Computed values

Within DFT (PBEsol), ordered Ge1.5Si1.5N4 (P-6, no. 174) ((0001) biaxial strain, ε = +1.2%) (remark: without LO-TO splitting) is found to have a highest phonon wavenumber at q = 0 (without LO–TO splitting) of 955 cm-1.
rock-salt AgBr ((111) biaxial strain, ε = +1%) was studied in DFT (PBEsol) (remark: without LO-TO splitting), where its highest phonon wavenumber at q = 0 (without LO–TO splitting) equals 87 cm-1. Measurements on unstrained AgBr (Fm-3m) find a highest zone-centre phonon of 85 cm⁻¹ (25 K, far-infrared reflection).